compound	space group	system	method	remark	volume per atom [A^3/atom]	expt.
WMo2N3	No. 164	-	r²SCAN	-	10.0	-
K3Cl2I	P-6m2	-	MACE-MPA-0+D3(BJ) (machine-learned potential)	-	34.8	-
PbCaTi2O6	No. 25	-	MACE-MPA-0 (machine-learned potential)	doubtful: it relaxed to a cell whose proportions differ from the given one's by over 8%	13.8	-
ZrTiCo2Bi2	No. 115	-	r2SCAN+rVV10	-	18.6	-
rock-salt molybdenum mononitride	-	-	PET-OMAD-S (machine-learned potential)	-	9.9	MoN (P63mc): volume = 10.01 Å³/atom (diffraction)
TaFe2	Fd-3m	-	SevenNet-0 (machine-learned potential)	-	13.0	-
beta-iron monoboride	-	collinear AFM, moments changing sign from one (010) plane to the next	LDA	-	7.5	FeB (Pnma): volume = 8.23 Å³/atom (300 K, diffraction)
Al2TaNbO8	Cm	-1.2% biaxial strain in the (010) plane	PBE	-	11.9	-